Na2PtC6N6 (#162), +0.5% biaxial strain parallel to (0001); DFT-HSE06; volume: 17.5 Å³ per atom
uranium palladium silicide UPd2Si2 (#139), +2.4% biaxial strain parallel to (001); DFT-PBEsol; volume: 16.8 Å³ per atom [observed: unstrained UPd2Si2 (I4/mmm): volume 17.67 Å³/atom (diffraction)]
MgPb4S5 (R-3m), -1.5% uniaxial strain along [11-20]; DFT-r2SCAN; volume: 24.7 Å³ per atom
La-Ru-Sn compound La3RuSn (#221), 2 GPa; DFT-r2SCAN; volume: 31.0 Å³ per atom
Hg2SSe (I41/amd); DFT-r2SCAN; volume: 22.5 Å³ per atom
Zr-Ag-Tl-Sn compound Zr2Ag2Tl3Sn (#69); DFT-PBEsol; volume: 21.0 Å³ per atom
AlGaN2 (P3m1); DFT-HSE06; volume: 8.8 Å³ per atom
Fe-Pt-Cu-Ni compound FePtCuNi2 (#8), R3m atomic arrangement with 20% mixed pairs; DFT-PBEsol; volume: 12.0 Å³ per atom
C3H5AuClN (#11), 2 GPa; r2SCAN+D3(BJ); volume: 10.7 Å³ per atom
Cu7Au (P-6m2); DFT-r2SCAN; volume: 12.4 Å³ per atom
Na2Ga2SeTe3 (Fmm2), +1.2% biaxial strain in the (010) plane; DFT-PBEsol; volume: 26.9 Å³ per atom
Zr2BAs (#63); r2SCAN+SOC; volume: 16.9 Å³ per atom